First-principles data

We ran HSE06 hybrid DFT on orthorhombic Ge$_{2}$N$_{2}$O(110) (Imm2, No. 44) (5.9 Å slab) and found that its calculated band gap E$_{g}$ is 2.64 eV.

When Bi4S4ICl3 (Pm) is calculated with GLLB-SC, the m$_{e}$* is 0.51 mₑ.

When monoclinic SnSi$_{3}$O$_{8}$ (C2/m, No. 12) is calculated with DFT (PBE), the cell volume per atom is 9.1 Å³/atom.

We ran HSE06@PBE on trigonal CdMgSSe(11$\bar{2}$0) (P3m1, No. 156) (6.3 Å slab) and found that its calculated band gap E$_{g}$ is 3.09 eV.

We ran r2SCAN meta-GGA on alpha-Ca(110) (11.7 Å slab) and found that its DOS near E$_{F}$ (about ±0.2 eV) is 1.321 states/eV per atom.

When orthorhombic WGeSi (Fmm2, No. 42) is calculated with DFT (PBE), the DOS near E$_{F}$ (about ±0.4 eV) is 0.211 states/eV per atom.

We ran DFT (PBEsol) on trigonal YSc$_{2}$N$_{3}$(10$\bar{1}$0) (P$\bar{3}$m1, No. 164) (8.5 Å slab) and found that its surface formation energy is 3.14 J/m2.

We ran DFT (PBE) on the Zn$_{Al}$ defect in trigonal CuAl$_{2}$ (P$\bar{3}$m1, No. 164) (sublattice concentration 1/18) and found that its DOS near E$_{F}$ (about ±0.4 eV) is 0.274 states/eV per atom.

When the (010) surface of chalcostibite CuSbS2 (Pnma) (9.6 Å film) is calculated with DFT (PBE), the surface formation energy is 0.24 J/m2.

When Heusler InNi$_{2}$Mn is calculated with r2SCAN meta-GGA, the DOS near E$_{F}$ (about ±0.4 eV) is 0.576 states/eV per atom, the spin polarization P close to the Fermi level is -40.01 % and the largest local magnetic moment (spin contribution) is 3.813 μ_B. Measurements on InNi2Mn (Fm-3m) find an ordered moment of 3.7 μB (for Mn, 15 K, XMCD).

When CaCl2-type CaBr$_{2}$(001) (10.8 Å slab) is calculated with PBE+D3(BJ), the CBM depth below vacuum is 2.02 eV.

We ran revPBE on TiO$_{2}$-II(001) (9.8 Å slab) and found that its calculated band gap E$_{g}$ is 2.60 eV. When TiO2 (Pbcn) is measured, the optical gap is 3.18 eV (nanostructure, roughly, taken as an indirect gap, at an unstated temperature, by EELS and diffuse reflectance, on a nanocrystalline powder).

When ScTaO4 (Pc) is calculated with DFT (PBEsol), the mean interatomic distance between tantalum and its 7 nearest neighbouring atoms is 2.056 Å.

We ran DFT (PBE) on the V$_{Sc}^{×}$ defect (site 1 of 2) in trigonal In$_{3}$Sc$_{2}$YN$_{6}$ (P3m1, No. 156) (36-atom supercell, referenced to the pure elements) (remark: doubtful: it includes the strain energy of another functional's geometry) and found that its formation energy is 9.30 eV.

When monoclinic Si$_{7}$Ge (Cm, No. 8) is calculated with DFT (PBE), the calculated largest spacing between adjacent energy levels near the Fermi level is 0.366 eV and the calculated occupied-unoccupied gap is 0.366 eV.

When the In$_{Li}$ defect in tetragonal ZnFe$_{2}$LiAs$_{2}$ (P4mm, No. 99) (sublattice concentration 1/4) is calculated with r2SCAN meta-GGA (remark: doubtful: it includes the strain energy of another functional's geometry), the substitutional energy is 1.71 eV.

We ran DFT-LDA on rhombohedral SnSi$_{4}$C$_{5}$ (R3m, No. 160) and found that its calculated largest spacing between adjacent energy levels near the Fermi level is 0.947 eV and its calculated occupied-unoccupied gap is 0.947 eV.

We ran r2SCAN meta-GGA on hcp Pd(10$\bar{1}$0) (P6$_{3}$/mmc, No. 194) (4.8 Å slab) and found that its DOS near E$_{F}$ (about ±0.2 eV) is 1.716 states/eV per atom.

When rhombohedral Ti$_{2}$CN(10$\bar{1}$0) (R$\bar{3}$m, No. 166) (3.5 Å slab) is calculated with rev-vdW-DF2 (remark: doubtful: it includes the strain energy of another functional's geometry), the surface formation energy is 3.05 J/m2.

When tetragonal Fe$_{2}$B(101) (6.4 Å slab) is calculated with DFT (PBEsol), the surface formation energy is 3.13 J/m2.

We ran HSE06@PBE on a neutral Te-on-Al antisite (site 1 of 2) in defect chalcopyrite CdAl2Te4 (I-4) (35-atom cell) (remark: doubtful) and found that its calculated largest spacing between adjacent energy levels near the Fermi level is 0.617 eV and its total spin moment per cell is 1 μ_B.

We ran rev-vdW-DF2 on a sheet of alpha-MoO3 (Pnma) (1 layer) and found that its ΔH$_{f}$ is -2.05 eV per atom.

We ran r2SCAN meta-GGA on tetragonal MgB$_{2}$H$_{8}$ (P4$_{2}$nm, No. 102) and found that its cell volume per atom is 8.5 Å³/atom.

We ran DFT (PBEsol) on trigonal GaIn$_{5}$N$_{6}$ (P31m, No. 157) and found that its cell volume per atom is 14.7 Å³/atom.